| Crystal | Symmetry | Case | experiment | Theory | Bulk modulus [GPa] |
|---|---|---|---|---|---|
| NiAlCrO4 | Imma, No. 74 | - | - | r2SCAN+U | 221 |
| NaScGe2O6 | C2/c, No. 15 | - | bulk modulus 79 GPa (single crystal, single-crystal X-ray diffraction in a diamond-anvil cell) | r²SCAN | 82 |
| L12 Ni3Ga | - | - | - | GGA-PBE | 181 |
| MoPdP8 | P-31c | - | - | r²SCAN | 145 |
| AgHgAsSe3 | Cc, No. 9 | - | - | r2SCAN+rVV10 | 35 |
| KNb4O6 | P4/mmm, No. 123 | - | - | GGA-PBE | 181 |
| AcThPS3 | P21/m | - | - | r²SCAN | 85 |
| CrAl2 | I4/mmm | - | - | r²SCAN | 123 |
| CuAlO(PO4) | C2/m | - | - | r²SCAN | 85 |
| MnPO4·H2O | C2/c | - | - | r²SCAN | 72 |
| ThMnAsN | P4/nmm, No. 129 | - | - | r²SCAN | 81 |
| LiBr | R-3, No. 148 | - | LiBr (Fm-3m): bulk modulus 23.8 GPa | GGA-PBE | 9 |
| RbMoN2 | R-3m | - | - | GGA-PBE | 120 |
| NiCr2GeO6 | R3 | - | - | r2SCAN+U | 228 |
| Y3NiIr2Sn3 | P-62m, No. 189 | without spin polarization | - | r²SCAN | 118 |
| RbMnCl4 | P-1, No. 2 | - | - | r2SCAN+U+rVV10 | 18 |
| Os2MnSb | Fm-3m, No. 225 | - | - | r²SCAN | 239 |
| MgHfO2 | P6_3/mmc, No. 194 | - | - | r²SCAN | 197 |
| LuTi2Ga4 | I4/mmm, No. 139 | - | - | r²SCAN | 106 |
| Ti3B8P6 | P-3m1 | - | - | GGA-PBE | 173 |
| Gd2FeIr3Si4 | P-4m2, No. 115 | - | - | r²SCAN | 173 |
| BaHgTl | P6_3/mmc, No. 194 | - | - | r²SCAN | 30 |
| LiEuAs | P6_3/mmc, No. 194 | - | - | r²SCAN | 44 |
| CsTlF3 | Fm-3m, No. 225 | - | - | r²SCAN | 36 |